DFT results

Task: estimate the DFT (r2SCAN) result for SnSeS (C2/m, monoclinic).
Answer: r2SCAN Eg w/o SOC 0.80 eV
In experiments on SnSeS (alloy, P-3m1), the band gap is 1.59 eV (nanostructure, diffuse reflectance).

Task: estimate the DFT (r2SCAN) result for AcH(CN2) (P21/m).
Answer: r2SCAN Eg w/o SOC 3.90 eV

Task: estimate the DFT (r2SCAN) result for Rb2PtBr3Cl (Amm2, orthorhombic).
Answer: r2SCAN Eg w/o SOC 1.90 eV

Q: What does DFT (r2SCAN) give for RbNaCa2Nb4O13 (P4/mmm, tetragonal)?
A: The r2SCAN Eg w/o SOC is 2.09 eV.

Task: estimate the DFT (r2SCAN) result for Sc2S3 (C2/c, monoclinic).
Answer: r2SCAN Eg w/o SOC 1.35 eV
As measured, Sc2S3 (Fddd) has a band gap of 2.8 eV.

Q: What does DFT (r2SCAN) give for ZrWMoO8 (P3m1, trigonal)?
A: The r2SCAN Eg w/o SOC is 3.75 eV.

Q: What does DFT (r2SCAN) give for Rb3Au2TlBi2 (Pm)?
A: The r2SCAN Eg w/o SOC is 0.15 eV.

Q: What does DFT (r2SCAN) give for C9H12N2O5 (P21, monoclinic)?
A: The r2SCAN Eg w/o SOC is 4.08 eV.

Q: What does DFT (r2SCAN) give for Lu2Ti4O11 (C2/c, monoclinic)?
A: The r2SCAN Eg w/o SOC is 3.54 eV.

Task: estimate the DFT (r2SCAN) result for Zn(H2SO4)2(HSO4)2 (P21/c, monoclinic).
Answer: r2SCAN Eg w/o SOC 6.36 eV

Q: What does DFT (r2SCAN) give for Sr4PSe2Cl (I4/mmm, tetragonal)?
A: The r2SCAN Eg w/o SOC is 1.58 eV.

Q: What does DFT (r2SCAN) give for Rb14Ba2O9 (P-3)?
A: The r2SCAN Eg w/o SOC is 1.68 eV.

Task: estimate the DFT (r2SCAN) result for Ba3SiBr2 (C2/m, monoclinic).
Answer: r2SCAN Eg w/o SOC 0.25 eV

Task: estimate the DFT (r2SCAN) result for Cs3NiF7 (P4/mbm, tetragonal).
Answer: r2SCAN Eg w/o SOC 1.28 eV

Q: What does DFT (r2SCAN) give for BiGa2S4 (P4/nnc, tetragonal)?
A: The r2SCAN Eg w/o SOC is 2.89 eV.

Task: estimate the DFT (r2SCAN) result for Ca6Bi3P (C2/m).
Answer: r2SCAN Eg w/o SOC 1.25 eV

Task: estimate the DFT (r2SCAN) result for Pa(PO4)F2 (Pmmn, orthorhombic).
Answer: r2SCAN Eg w/o SOC 3.57 eV

Task: estimate the DFT (r2SCAN) result for C8H8N2O4 (P-1).
Answer: r2SCAN Eg w/o SOC 2.28 eV

Q: What does DFT (r2SCAN) give for YZnAsO (R-3m, rhombohedral)?
A: The r2SCAN Eg w/o SOC is 1.12 eV.
As measured, YZnAsO (P4/nmm) has a band gap of 1.9 eV (optical).

Task: estimate the DFT (r2SCAN) result for Li2ZnGeS4 (Pc, monoclinic).
Answer: r2SCAN Eg w/o SOC 3.18 eV
As measured, Li2ZnGeS4 (Pc) has a band gap of 3.49 eV (β, monoclinic).

Q: What does DFT (r2SCAN) give for C10H14N2O5 (P1)?
A: The r2SCAN Eg w/o SOC is 3.56 eV.

Q: What does DFT (r2SCAN) give for NaCaBe2(BO3)2F (Cc, monoclinic)?
A: The r2SCAN Eg w/o SOC is 5.83 eV.

Q: What does DFT (r2SCAN) give for C8H15N5O8 (P-1)?
A: The r2SCAN Eg w/o SOC is 3.49 eV.

Q: What does DFT (r2SCAN) give for Pd2Te3 (Cmcm, orthorhombic)?
A: The r2SCAN Eg w/o SOC is 0.35 eV.

Task: estimate the DFT (r2SCAN) result for BaAsS2 (P21/c, monoclinic).
Answer: r2SCAN Eg w/o SOC 1.55 eV

Q: What does DFT (r2SCAN) give for AgGaO2 (I-42d, tetragonal)?
A: The r2SCAN Eg w/o SOC is 0.45 eV.
Experimentally, AgGaO2 (3-layer polytype, R-3m) has a band gap of 2.5 eV (powder, diffuse reflectance).

Task: estimate the DFT (r2SCAN) result for LaPaSe4 (P4/mmm, tetragonal).
Answer: r2SCAN Eg w/o SOC 0.24 eV

Q: What does DFT (r2SCAN) give for Na2TlAg3Cl6 (C2/m, monoclinic)?
A: The r2SCAN Eg w/o SOC is 2.79 eV.

Task: estimate the DFT (r2SCAN) result for C2H8Li2N8O8 (C2/c).
Answer: r2SCAN Eg w/o SOC 1.57 eV

Q: What does DFT (r2SCAN) give for FrVN2 (Fd-3m, cubic)?
A: The r2SCAN Eg w/o SOC is 0.75 eV.

Task: estimate the DFT (r2SCAN) result for CsTaOCl4 (C2, monoclinic).
Answer: r2SCAN Eg w/o SOC 3.36 eV

Task: estimate the DFT (r2SCAN) result for Sr3V2O8 (R-3m, rhombohedral).
Answer: r2SCAN Eg w/o SOC 4.10 eV
In the lab, it shows a band gap of 3.75 eV (powder, UV-vis diffuse reflectance).